Calculated properties

Task: estimate the PBEsol result for VSeTe (P-6m2) (remark: doubtful: it includes the strain energy of another functional's geometry).
Answer: heat of formation -0.46 eV/atom

Q: What does MS2 give for Na2KTlF6 (Fm-3m)?
A: The calculated smallest valence-to-conduction band gap at the same k-point is 3.982 eV.

Task: estimate the PBEsol+U result for BiFe<sub>2</sub>AlO<sub>6</sub> (R3) (remark: doubtful).
Answer: orientationally averaged effective hole mass (harmonic average) 4.828 m0

Task: estimate the PBEsol result for ordered Sn<sub>0.5</sub>Ge<sub>0.5</sub>Se<sub>0.5</sub>Te<sub>0.5</sub> (Pmm2).
Answer: frequency of the lowest Γ-point optical mode (negative values denote imaginary frequencies) 32.41 1/cm

Task: estimate the PBEsol result for Cd<sub>4</sub>HfSnO<sub>8</sub> (P2/m) (remark: doubtful).
Answer: orientationally averaged effective hole mass (harmonic average) 1.687 m0

Task: estimate the PBEsol result for Na6SbBi (P-6m2).
Answer: VRH shear modulus G 11.97 GPa, aggregate Young's modulus Y (VRH) 29.74 GPa, second-order elastic constant C<sub>11</sub> 41.09 GPa, second-order elastic constant C<sub>12</sub> 14.96 GPa, second-order elastic constant C<sub>13</sub> 4.10 GPa and second-order elastic constant C<sub>33</sub> 45.25 GPa

Task: estimate the r²SCAN+rVV10 result for Ir2Cu (I4/mcm) (on the lattice of Al2Cu).
Answer: density of states N(E) averaged over approximately E<sub>F</sub> ± 0.2 eV 1.566 states/eV per atom

Task: estimate the LDA result for Sb2AlP2As (Cm).
Answer: calculated bandgap 0.20 eV

Q: What does PBEsol give for NaYGe2O6 (P4/mmm) (at 8 GPa)?
A: The calculated smallest valence-to-conduction band gap at the same k-point is 2.416 eV.

Q: What does r2SCAN give for Pt<sub>3</sub>Hg (Pm-3m) (-0.8% biaxial strain parallel to (111))?
A: The lattice parameter a is 4.034 angstrom, the theoretical density is 19.88 g/cc, the mean distance to the closest neighbouring atom is 2.834 angstrom, the minimum first-shell distance around Pt is 2.834 angstrom, the first-shell Pt bond distance (max.) is 2.872 angstrom and the out-of-plane strain ε<sub>⊥</sub> for the (111) orientation is 1.202 %.

Q: What does PW91 give for ordered Hg<sub>0.5</sub>Zn<sub>0.5</sub>Se (P3m1) (-2.4% [1-100] uniaxial strain)?
A: The mean atomic volume is 27.2 Å3/atom.

Q: What does r²SCAN+rVV10 give for bcc elemental tantalum?
A: The bulk modulus is 206 GPa.
As measured, it has a bulk modulus of 200 GPa (298 K, isothermal).

Q: What does PBE give for CoAgAl (P3m1)?
A: The magnetic moment per atom is 0.37 μ_B/atom.

Q: What does GW (G₀W₀@LDA) give for cubic perovskite calcium hafnium oxide?
A: The calculated bandgap is 5.24 eV.

Q: What does r2SCAN give for a two-dimensional structure of indium sesquitelluride (In<sub>2</sub>Te<sub>3</sub>)?
A: The WF is 5.65 eV.

Q: What does PET-OMat-S (machine-learned potential) give for PtNi<sub>3</sub>Ge<sub>2</sub>Si<sub>2</sub> (Pm) (+3.6% biaxial strain parallel to (100))?
A: The mean atomic volume is 14.2 Å3/atom.

Q: What does BLYP give for chalcopyrite zinc germanium diarsenide?
A: The frequency of the lowest Γ-point optical mode (negative values denote imaginary frequencies) is 69.95 1/cm.

Q: What does PBE+D3(BJ) give for antimony(III) bromide (SbBr<sub>3</sub>) (C2/m) (-2.4% [100] uniaxial strain, lateral dimensions fixed)?
A: The frequency of the lowest Γ-point optical mode (negative values denote imaginary frequencies) is 26.72 1/cm.

Task: estimate the PBEsol result for La<sub>2</sub>NiAlO<sub>6</sub> (P4/mmm) (remark: doubtful).
Answer: magnetic moment per atom 0.04 μ_B/atom

Task: estimate the r2SCAN result for ordered GaSb<sub>0.75</sub>P<sub>0.25</sub> (P-43m) (lattice fixed to that of In<sub>4</sub>Sb<sub>3</sub>P) (remark: without LO-TO splitting).
Answer: top zone-centre optical mode 223 1/cm

Task: estimate the PBE result for In3V3N8 (P-6) (-1.6% biaxial strain in the (0001) plane).
Answer: strain-induced change in total energy 4.688 meV/atom and mean in-plane normal stress in the tension-positive convention -2.880 GPa

Task: estimate the PBE result for Au<sub>2</sub>CuSn<sub>3</sub> (C2/m) (-1% [010] uniaxial strain).
Answer: density of states N(E) averaged over approximately E<sub>F</sub> ± 0.4 eV 0.373 states/eV per atom and uniaxial stress (+ tensile, − compressive) -0.324 GPa

Task: estimate the PBEsol result for Pt<sub>2</sub>SiO<sub>4</sub> (Fd-3m).
Answer: mean atomic volume 11.3 Å3/atom

Task: estimate the PBEsol result for Sr<sub>2</sub>MnNiO<sub>6</sub> (P4/mmm).
Answer: density of states N(E) averaged over approximately E<sub>F</sub> ± 0.2 eV 0.775 states/eV per atom and largest atomic spin magnetic moment 2.279 Bohr magnetons

Q: What does PBE give for Li3PS2Se2 (Fmm2) (-3% uniaxial strain along [001])?
A: The orientationally averaged effective hole mass (harmonic average) is 1.212 m0, the strain-induced change in total energy is 0.595 meV/atom and the uniaxial stress (+ tensile, − compressive) is -0.316 GPa.

Q: What does PBEsol give for Zn<sub>6</sub>S<sub>5</sub>Se (P3m1)?
A: The ε<sub>s</sub> is 9.2.

Task: estimate the HSE06@PBE result for K<sub>4</sub>LiAlF<sub>8</sub> (C2/m).
Answer: calculated smallest valence-to-conduction band gap at the same k-point 7.883 eV

Q: What does PET-OMat-S (machine-learned potential) give for WZrRuN<sub>3</sub> (P-6)?
A: The heat of formation is -0.21 eV/atom.

Q: What does PET-OMat-S (machine-learned potential) give for YNb (Pm-3m)?
A: The total energy with respect to the Cm structure is 249.6 meV/atom.

Q: What does PBE give for Ca<sub>2</sub>FeMoBi<sub>4</sub> (P-4m2) (at a pressure of 6 GPa)?
A: The lattice parameter a is 4.324 angstrom, the lattice parameter c is 10.26 angstrom, the theoretical density is 9.239 g/cc and the mean distance to the closest neighbouring atom is 2.948 angstrom.

Q: What does WC give for L12 Ni<sub>3</sub>Fe?
A: The magnetic moment per atom is 1.20 μ_B/atom.
Measurements on Ni3Fe (Pm-3m) find a saturation moment per atom of 1.2 μB (Cu3Au type, ordered, approximate).

Q: What does PET-OMAD-S (machine-learned potential) give for B1 lead monotelluride (-1% [001] uniaxial strain)?
A: The mean atomic volume is 33.1 Å3/atom.
When unstrained PbTe (Fm-3m) is measured, the volume is 33.61 Å³/atom (298 K, diffraction).